Calculated properties

When rock-salt calcium selenide is calculated with DFT (PBEsol), the stiffness matrix element C44 is 27.40 GPa, the Voigt-Reuss-Hill Poisson ratio ν$_{VRH}$ is 0.227, the longitudinal sound velocity v$_l$ (polycrystalline) is 5.027 km s⁻¹, the speed of sound (shear waves, polycrystal) is 2.988 km s⁻¹ and the Debye temperature from elastic constants is 336.1 K.
When zinc-blende Si$_{0.5}$Ge$_{0.5}$ is calculated with DFT (PBEsol), the stiffness matrix element C44 is 69.68 GPa, the Voigt-Reuss-Hill Poisson ratio ν$_{VRH}$ is 0.214, the empirical Vickers hardness estimate is 8.656 GPa, the longitudinal sound velocity v$_l$ (polycrystalline) is 6.324 km s⁻¹, the speed of sound (shear waves, polycrystal) is 3.815 km s⁻¹ and the Debye temperature from elastic constants is 453.5 K.
When Ta$_2$VN$_3$ [No. 187] is calculated with r2SCAN meta-GGA, the stiffness matrix element C44 is 240.4 GPa, the Voigt-Reuss-Hill Poisson ratio ν$_{VRH}$ is 0.208, the longitudinal sound velocity v$_l$ (polycrystalline) is 7.425 km s⁻¹, the speed of sound (shear waves, polycrystal) is 4.509 km s⁻¹ and the Debye temperature from elastic constants is 686.4 K.
We ran PET-OMAD-S (machine-learned potential) on NaYS2 [R-3m] (at 2 GPa) and found that its stiffness matrix element C44 is 29.59 GPa, its Voigt-Reuss-Hill Poisson ratio ν$_{VRH}$ is 0.261, its longitudinal sound velocity v$_l$ (polycrystalline) is 5.372 km s⁻¹, its speed of sound (shear waves, polycrystal) is 3.054 km s⁻¹ and its Debye temperature from elastic constants is 364.6 K.
We ran DFT (PBEsol) on B3 aluminum antimonide and found that its stiffness matrix element C44 is 37.21 GPa, its Voigt-Reuss-Hill Poisson ratio ν$_{VRH}$ is 0.270, its empirical Vickers hardness estimate is 4.404 GPa, its longitudinal sound velocity v$_l$ (polycrystalline) is 4.675 km s⁻¹, its speed of sound (shear waves, polycrystal) is 2.624 km s⁻¹ and its Debye temperature from elastic constants is 282.5 K. Experimentally, it has a C44 of 41.5 GPa (single crystal, 298 K, adiabatic), a Poisson's ratio of 0.268 (isotropic average of measured elastic constants), a Knoop hardness of 395 kgf/mm² (sphalerite, 25 g load), a longitudinal speed of sound of 4.85 km/s (298 K), a transverse speed of sound of 2.84 km/s and a Debye temperature of 292 K.
We ran PET-OMAD-S (machine-learned potential) on ordered InP$_{0.5}$Sb$_{0.5}$ [No. 115] and found that its stiffness matrix element C44 is 29.07 GPa, its Voigt-Reuss-Hill Poisson ratio ν$_{VRH}$ is 0.305, its empirical Vickers hardness estimate is 3.469 GPa, its longitudinal sound velocity v$_l$ (polycrystalline) is 3.913 km s⁻¹, its speed of sound (shear waves, polycrystal) is 2.074 km s⁻¹ and its Debye temperature from elastic constants is 222.8 K.
We ran DFT (PBEsol) on NaTl-type LiZn and found that its stiffness matrix element C44 is 52.36 GPa, its Voigt-Reuss-Hill Poisson ratio ν$_{VRH}$ is 0.242, its longitudinal sound velocity v$_l$ (polycrystalline) is 4.542 km s⁻¹, its speed of sound (shear waves, polycrystal) is 2.650 km s⁻¹ and its Debye temperature from elastic constants is 363.9 K.
When B2 ZrRu [No. 221] is calculated with DFT (PBEsol), the stiffness matrix element C44 is 68.26 GPa, the Voigt-Reuss-Hill Poisson ratio ν$_{VRH}$ is 0.313, the longitudinal sound velocity v$_l$ (polycrystalline) is 5.755 km s⁻¹, the speed of sound (shear waves, polycrystal) is 3.002 km s⁻¹ and the Debye temperature from elastic constants is 389.8 K.
When zircon-type lutetium orthovanadate [No. 141] is calculated with DFT (PBEsol), the stiffness matrix element C44 is 46.51 GPa, the Voigt-Reuss-Hill Poisson ratio ν$_{VRH}$ is 0.334, the longitudinal sound velocity v$_l$ (polycrystalline) is 5.905 km s⁻¹, the speed of sound (shear waves, polycrystal) is 2.946 km s⁻¹ and the Debye temperature from elastic constants is 421.9 K.
We ran GFN1-xTB (tight binding) on ordered AlP$_{0.25}$As$_{0.75}$ [No. 121] and found that its stiffness matrix element C44 is 41.80 GPa, its Voigt-Reuss-Hill Poisson ratio ν$_{VRH}$ is 0.305, its empirical Vickers hardness estimate is 4.637 GPa, its longitudinal sound velocity v$_l$ (polycrystalline) is 5.586 km s⁻¹, its speed of sound (shear waves, polycrystal) is 2.961 km s⁻¹ and its Debye temperature from elastic constants is 354.0 K.
We ran PET-OMAD-S (machine-learned potential) on CaAl$_2$Si$_2$ [No. 164] and found that its stiffness matrix element C44 is 35.67 GPa, its Voigt-Reuss-Hill Poisson ratio ν$_{VRH}$ is 0.250, its longitudinal sound velocity v$_l$ (polycrystalline) is 6.619 km s⁻¹, its speed of sound (shear waves, polycrystal) is 3.819 km s⁻¹ and its Debye temperature from elastic constants is 460.4 K. Measurements on CaAl2Si2 (P-3m1) find a Debye temperature of 390 K (CaAl2Si2 type, calorimetric, relaxation calorimetry).
When CaPb$_2$P$_2$ [No. 164] is calculated with PET-MAD-S 1.6 (machine-learned potential), the stiffness matrix element C44 is 6.59 GPa, the Voigt-Reuss-Hill Poisson ratio ν$_{VRH}$ is 0.315, the longitudinal sound velocity v$_l$ (polycrystalline) is 2.887 km s⁻¹, the speed of sound (shear waves, polycrystal) is 1.500 km s⁻¹ and the Debye temperature from elastic constants is 164.9 K.
We ran PET-OMAD-S (machine-learned potential) on Lu [P63/mmc] (at 0.5 GPa) and found that its stiffness matrix element C44 is 22.28 GPa, its Voigt-Reuss-Hill Poisson ratio ν$_{VRH}$ is 0.265, its longitudinal sound velocity v$_l$ (polycrystalline) is 2.816 km s⁻¹, its speed of sound (shear waves, polycrystal) is 1.593 km s⁻¹ and its Debye temperature from elastic constants is 176.3 K. As measured, Lu (P63/mmc) at ambient pressure has a C44 of 26.8 GPa (single crystal), a Poisson's ratio of 0.261 (polycrystal, 295 K), a longitudinal speed of sound of 2.765 km/s (293 K), a transverse speed of sound of 1.574 km/s (293 K) and a Debye temperature of 185 K (from elastic constants, at 0 K).
We ran PET-OMAD-S (machine-learned potential) on Hg$_2$ZnTe$_3$ [No. 119] and found that its stiffness matrix element C44 is 21.90 GPa, its Voigt-Reuss-Hill Poisson ratio ν$_{VRH}$ is 0.346, its longitudinal sound velocity v$_l$ (polycrystalline) is 2.942 km s⁻¹, its speed of sound (shear waves, polycrystal) is 1.429 km s⁻¹ and its Debye temperature from elastic constants is 150.1 K.
We ran PET-OMAD-S (machine-learned potential) on ordered Mg$_{0.5}$Zn$_{0.5}$Se [No. 160] and found that its stiffness matrix element C44 is 15.64 GPa, its Voigt-Reuss-Hill Poisson ratio ν$_{VRH}$ is 0.338, its longitudinal sound velocity v$_l$ (polycrystalline) is 4.289 km s⁻¹, its speed of sound (shear waves, polycrystal) is 2.120 km s⁻¹ and its Debye temperature from elastic constants is 244.9 K.
We ran PET-MAD-S 1.6 (machine-learned potential) on TaWGe [No. 156] and found that its stiffness matrix element C44 is 88.45 GPa, its Voigt-Reuss-Hill Poisson ratio ν$_{VRH}$ is 0.323, its longitudinal sound velocity v$_l$ (polycrystalline) is 4.384 km s⁻¹, its speed of sound (shear waves, polycrystal) is 2.243 km s⁻¹ and its Debye temperature from elastic constants is 291.1 K.
We ran DFT-LDA on rock-salt yttrium monosulfide and found that its stiffness matrix element C44 is 26.49 GPa, its Voigt-Reuss-Hill Poisson ratio ν$_{VRH}$ is 0.295, its longitudinal sound velocity v$_l$ (polycrystalline) is 5.996 km s⁻¹, its speed of sound (shear waves, polycrystal) is 3.232 km s⁻¹ and its Debye temperature from elastic constants is 396.7 K. Experiment gives it a C44 of 30 GPa, a Poisson's ratio of 0.284 (single crystal, isotropic average of ultrasonic single-crystal elastic constants), a longitudinal speed of sound of 5794 m/s, or 5.794 km/s (NaCl type, polycrystal), a transverse speed of sound of 3181 m/s (NaCl type, polycrystal) and a Debye temperature of 370 K (from elastic constants, calculated from measured sound velocities, sound velocity).
We ran DFT (PBEsol) on Ag [Fm-3m] and found that its stiffness matrix element C44 is 53.19 GPa, its direction-averaged ω$_p$ is 9.197 eV, its product of resistivity and electron mean free path, averaged over directions is 8.369 10⁻¹⁶ Ω m², its Voigt-Reuss-Hill Poisson ratio ν$_{VRH}$ is 0.367, its longitudinal sound velocity v$_l$ (polycrystalline) is 3.928 km s⁻¹ and its speed of sound (shear waves, polycrystal) is 1.800 km s⁻¹. As measured, it has a C44 of 44 GPa (fcc, single crystal), a plasma energy of 9.2 eV (Drude plasma energy), a Poisson's ratio of 0.37 (polycrystal, 295 K), a longitudinal speed of sound of 3600 m/s (typical value) and a transverse speed of sound of 1.59 km/s (293 K, isotropic solid).
We ran DFT (PBEsol) on LaZn [No. 221] and found that its stiffness matrix element C44 is 39.67 GPa, its Voigt-Reuss-Hill Poisson ratio ν$_{VRH}$ is 0.283, its longitudinal sound velocity v$_l$ (polycrystalline) is 3.635 km s⁻¹, its speed of sound (shear waves, polycrystal) is 2.000 km s⁻¹ and its Debye temperature from elastic constants is 226.7 K.
We ran PET-OMAD-S (machine-learned potential) on In$_2$GaAs$_3$ [No. 119] and found that its stiffness matrix element C44 is 36.86 GPa, its Voigt-Reuss-Hill Poisson ratio ν$_{VRH}$ is 0.288, its empirical Vickers hardness estimate is 4.187 GPa, its longitudinal sound velocity v$_l$ (polycrystalline) is 4.112 km s⁻¹, its speed of sound (shear waves, polycrystal) is 2.244 km s⁻¹ and its Debye temperature from elastic constants is 250.4 K.
When ScYN$_2$ [No. 160] is calculated with PET-OMat-S+D3(BJ) (machine-learned potential), the stiffness matrix element C44 is 29.39 GPa, the Voigt-Reuss-Hill Poisson ratio ν$_{VRH}$ is 0.369, the longitudinal sound velocity v$_l$ (polycrystalline) is 6.496 km s⁻¹, the speed of sound (shear waves, polycrystal) is 2.961 km s⁻¹ and the Debye temperature from elastic constants is 393.3 K.
When ordered Cd$_{0.5}$Hg$_{0.5}$S [No. 160] is calculated with DFT (PBEsol), the stiffness matrix element C44 is 14.11 GPa, the Voigt-Reuss-Hill Poisson ratio ν$_{VRH}$ is 0.377, the longitudinal sound velocity v$_l$ (polycrystalline) is 3.642 km s⁻¹, the speed of sound (shear waves, polycrystal) is 1.621 km s⁻¹ and the Debye temperature from elastic constants is 185.9 K.
When rock-salt hafnium nitride is calculated with DFT (PBEsol), the stiffness matrix element C44 is 125.5 GPa, the Voigt-Reuss-Hill Poisson ratio ν$_{VRH}$ is 0.255, the longitudinal sound velocity v$_l$ (polycrystalline) is 6.082 km s⁻¹, the speed of sound (shear waves, polycrystal) is 3.490 km s⁻¹ and the Debye temperature from elastic constants is 513.2 K. In experiments on it, the C44 is 150 GPa (295 K, neutron scattering), the Poisson's ratio is 0.25 (cubic) and the Debye temperature is 421 K (B1, calorimetric, computed per mole of metal atoms only, low-temperature specific heat).
When palladium sulfide [No. 131] is calculated with PET-OMAD-S (machine-learned potential), the stiffness matrix element C44 is 13.64 GPa, the Voigt-Reuss-Hill Poisson ratio ν$_{VRH}$ is 0.419, the longitudinal sound velocity v$_l$ (polycrystalline) is 4.538 km s⁻¹, the speed of sound (shear waves, polycrystal) is 1.690 km s⁻¹ and the Debye temperature from elastic constants is 216.5 K.
When rock-salt NaF [Fm-3m] is calculated with DFT (PBEsol), the stiffness matrix element C44 is 26.87 GPa, the Voigt-Reuss-Hill Poisson ratio ν$_{VRH}$ is 0.234, the longitudinal sound velocity v$_l$ (polycrystalline) is 5.728 km s⁻¹, the speed of sound (shear waves, polycrystal) is 3.374 km s⁻¹ and the Debye temperature from elastic constants is 481.1 K. Experiment gives it a C44 of 28.99 GPa (NaCl structure, single crystal, 4.2 K, adiabatic), a Poisson's ratio of 0.236 (NaCl structure, polycrystal, 298 K, Voigt-Reuss-Hill average of single-crystal constants, from single-crystal elastic constants), a longitudinal speed of sound of 5.666 km/s (isotropic speed), a transverse speed of sound of 3.323 km/s (NaCl structure, polycrystal, derived from elastic constants and density, VRH average) and a Debye temperature of 492 K (from elastic constants at 4.2 K).
When K3Sb [P63/mmc] is calculated with PET-OMAD-S (machine-learned potential), the stiffness matrix element C44 is 4.50 GPa, the Voigt-Reuss-Hill Poisson ratio ν$_{VRH}$ is 0.277, the longitudinal sound velocity v$_l$ (polycrystalline) is 2.966 km s⁻¹, the speed of sound (shear waves, polycrystal) is 1.647 km s⁻¹ and the Debye temperature from elastic constants is 157.6 K.
We ran GFN1-xTB (tight binding) on ordered GaP$_{0.5}$As$_{0.5}$ [No. 166] (lattice parameters set to Al$_2$PAs values) and found that its stiffness matrix element C44 is 60.66 GPa, its Voigt-Reuss-Hill Poisson ratio ν$_{VRH}$ is 0.358, its longitudinal sound velocity v$_l$ (polycrystalline) is 5.385 km s⁻¹, its speed of sound (shear waves, polycrystal) is 2.530 km s⁻¹ and its Debye temperature from elastic constants is 331.1 K.
We ran DFT (PBEsol) on calcium carbide-I and found that its stiffness matrix element C44 is -1.97 GPa.
When hcp magnesium (P = 1 GPa) is calculated with PET-OMAD-S (machine-learned potential), the stiffness matrix element C44 is 19.98 GPa, the Voigt-Reuss-Hill Poisson ratio ν$_{VRH}$ is 0.271, the longitudinal sound velocity v$_l$ (polycrystalline) is 6.059 km s⁻¹, the speed of sound (shear waves, polycrystal) is 3.394 km s⁻¹ and the Debye temperature from elastic constants is 402.5 K. As measured, Mg (P63/mmc) at ambient pressure has a longitudinal speed of sound of 5.77 km/s (polycrystal, 295 K), a transverse speed of sound of 3050 m/s (mean value) and a Debye temperature of 330 K (average value). As measured, Mg (hcp, P63/mmc) at ambient pressure has a Poisson's ratio of 0.28. As measured, Mg (hexagonal, P63/mmc) at ambient pressure has a C44 of 17 GPa (single crystal, 298 K, adiabatic).
We ran DFT (PBEsol) on CuAu-ordered GaAs$_{0.5}$Sb$_{0.5}$ and found that its stiffness matrix element C44 is 43.81 GPa, its Voigt-Reuss-Hill Poisson ratio ν$_{VRH}$ is 0.252, its empirical Vickers hardness estimate is 5.264 GPa, its longitudinal sound velocity v$_l$ (polycrystalline) is 4.389 km s⁻¹, its speed of sound (shear waves, polycrystal) is 2.529 km s⁻¹ and its Debye temperature from elastic constants is 283.6 K.
When Ga$_2$NP [No. 156] is calculated with PET-OMAD-S (machine-learned potential), the stiffness matrix element C44 is 49.16 GPa, the Voigt-Reuss-Hill Poisson ratio ν$_{VRH}$ is 0.278, the empirical Vickers hardness estimate is 8.526 GPa, the longitudinal sound velocity v$_l$ (polycrystalline) is 6.098 km s⁻¹, the speed of sound (shear waves, polycrystal) is 3.380 km s⁻¹ and the Debye temperature from elastic constants is 449.7 K.
When molybdenum diboride [No. 191] (lattice parameters set to VB$_2$ values) is calculated with r2SCAN meta-GGA, the stiffness matrix element C44 is 277.1 GPa, the direction-averaged ω$_p$ is 9.322 eV, the basal-plane Drude plasma energy ħω_p is 8.845 eV, the Drude plasma frequency for light polarized along c is 10.21 eV, the product of resistivity and electron mean free path, averaged over directions is 4.805 10⁻¹⁶ Ω m² and the ab-plane ρ × λ is 5.262 10⁻¹⁶ Ω m².